First-principles data

[LDA] manganese(II) oxide, (001) film, thickness ≈ 11 Å, Cu substituted for the outermost Mn: work function φ = 4.89 eV
[PBEsol] NaCl-type indium monotelluride(110), 8.7 Å thick film: work function φ = 4.47 eV
[PBEsol] NbN, (10-10) film, about 10 Å thick: work function φ = 3.74 eV
[r2SCAN] AgCu4Al5(010) (Cm, no. 8), 6.1 Å thick film: work function φ = 4.72 eV
[PBE] KMo3Te3(0001) (P6_3/m, no. 176), 6.8 Å thick film: work function φ = 3.95 eV
[optB88-vdW] TaS2 (R-3m), sheet, 3 layers: work function φ = 5.33 eV [measured: TaS2 (P63/mmc): work function = 5.6 eV]
[PBE] Bi2Sb2SeTe2S3, Si substituting for Sb (3-fold site) in a sheet, 12.5% Si: work function φ = 4.73 eV
[r2SCAN] Ti3Cu2Al(010) (Pmmn, no. 59), 4.2 Å thick film: work function φ = 3.83 eV
[PBE+D4] Ag, (0001) film, about 7 Å thick: work function φ = 4.49 eV
[revPBE+D3(BJ)] Cu2SeTe (Pmm2, no. 25), sheet, 3 ML (remark: doubtful): work function φ = 5.07 eV
[LDA] α-zirconium monosilicide(001), 10.6 Å thick film: work function φ = 4.11 eV
[PBE+SOC] gold(111), 7.0 Å thick film: work function φ = 5.11 eV [measured: work function = 5.3 eV (single crystal, (111) face)]
[PBEsol] orthorhombic dimolybdenum carbide(001), 10.4 Å thick film: work function φ = 3.73 eV [measured: Mo2C (phase not stated): work function = 4.74 eV]
[optB88-vdW] carbon (Fmmm, no. 69), sheet, 3 ML: work function φ = 4.57 eV [measured: C (graphene, P63/mmc): work function = 4.6 eV (monolayer)]
[PBE] PdAgCuIn (P3m1), (11-20) surface, 7.6 Å film: work function φ = 4.30 eV
[PBEsol] InVC2(10-10) (P6_3mc, no. 186), 14.8 Å thick film: work function φ = 4.90 eV